First-principles data

| Formula | Space group | Case | Method | Remark | B<sub>0</sub> [GPa] | measured |
|---|---|---|---|---|---|---|
| ordered Si<sub>0.875</sub>Ge<sub>0.125</sub> | P-43m | on the lattice of SnSi7 | SevenNet-l3i5 (machine-learned potential) | - | 65 | - |
| ordered Ga<sub>0.5</sub>Al<sub>0.5</sub>Ru | Fm-3m | - | DFT (PBEsol) | - | 225 | - |
| YNbO4 | Cmmm | - | PET-OMat-S (machine-learned potential) | - | 165 | - |
| Ga2PAs | P-4m2 | - | SevenNet-l3i5+D3(BJ) (machine-learned potential) | - | 72 | - |
| W<sub>5</sub>HfCN<sub>5</sub> | P3m1 | - | MACE-MPA-0 (machine-learned potential) | - | 405 | - |
| β-HgS | F-43m | on the lattice of CdS | DFT (PBEsol) | doubtful | 68 | HgS (P3221): bulk modulus = 19.4 GPa (powder, high-pressure X-ray diffraction to 20 GPa) |
| ordered Cd<sub>0.5</sub>Hg<sub>0.5</sub>Te | P-4m2 | - | DFT (PBEsol) | - | 42 | - |
| ordered HgS<sub>0.75</sub>Se<sub>0.25</sub> | P3m1 | - | Stillinger-Weber (force field) | - | 64 | - |
| CsCl-type LiAu | Pm-3m | - | PBE+D3(BJ) | - | 73 | - |
| AlRu<sub>2</sub>Mo | Fm-3m | on the lattice of NbRu2Al | DFT (PBE) | - | 208 | - |
| ordered InP<sub>0.5</sub>As<sub>0.5</sub> | P3m1 | - | DFT (PBE) | - | 53 | - |
| AlAuAg | R3m | - | EAM (force field) | doubtful: it relaxed to a cell whose proportions differ from the given one's by over 8% | 117 | - |
| ordered CuCl<sub>0.25</sub>I<sub>0.75</sub> | Cm | - | PET-MAD-S 1.6 (machine-learned potential) | - | 47 | - |
| RuScAl2O6 | R3 | - | SevenNet-0 (machine-learned potential) | - | 176 | - |
| CuCoFe<sub>2</sub> | Pmmm | - | EAM (force field) | - | 132 | - |
| B<sub>4</sub>P<sub>3</sub>N | P-43m | - | DFT (LDA) | - | 200 | - |